Computed values

With HSE06 hybrid DFT, we obtain for W7Ta in P4/mmm (+2% biaxial strain in the (100) plane) a computed Eg of 0.00 eV.
Calculations on Ni2CuAuSe8 in C2/m with r²SCAN+rVV10 yield a computed Eg of 0.00 eV.
With HISS, we obtain for Nb6PbS16 in Amm2 a computed Eg of 0.00 eV.
Calculations on PdPtSe2O6 in P-1 (-2% uniaxial strain along [001]) with B1WC yield a computed Eg of 2.34 eV.
Calculations on AlPt2 in Pmma (+3% biaxial strain in the (001) plane) with HSE12s yield a computed Eg of 0.00 eV.
With B3LYP, we obtain for H3Se2 in P1 (at 4 GPa) a computed Eg of 3.15 eV.
Calculations on 1T-NbSe2 in P-3m1 with mBEEF yield a computed Eg of 0.00 eV. Experiment gives NbSe2 (2H, P63/mmc) a band gap of 0 eV (a metal, no gap).
Calculations on CdMgRb2F6 in Fm-3m (+2% biaxial strain in the (001) plane, other dimensions held) with r²SCANh yield a computed Eg of 6.73 eV.
Calculations on AlCl3 in R-3 with HSEsol yield a computed Eg of 6.69 eV.
Calculations on PdRu3Hf8 in P4/mmm with BLYP yield a computed Eg of 0.00 eV.
With PBEsol+SOC, we obtain for NiIrCo2 in P4/mmm a computed Eg of 0.00 eV.
Calculations on WS2 in P-6m2 (+1.5% biaxial strain in the (0001) plane, other dimensions held) with r²SCAN+D3(BJ) yield a computed Eg of 1.01 eV. Experiment gives WS2 (P-6m2) an optical gap of 2.02 eV (film, 1 layer, photoluminescence band centre).
Calculations on Ge3AsO4F3 in P1 with HSE06 hybrid DFT yield a computed Eg of 4.87 eV.
Calculations on SnPt2Zr in P42/mmc with DFT (PBEsol) yield a computed Eg of 0.00 eV.
Calculations on In2CuNaSe4 in Ama2 with HSE06 hybrid DFT yield a computed Eg of 0.37 eV.
With HSE06 hybrid DFT, we obtain for MnFeCd in Pnma (on the lattice of MnFeGa) a computed Eg of 0.00 eV.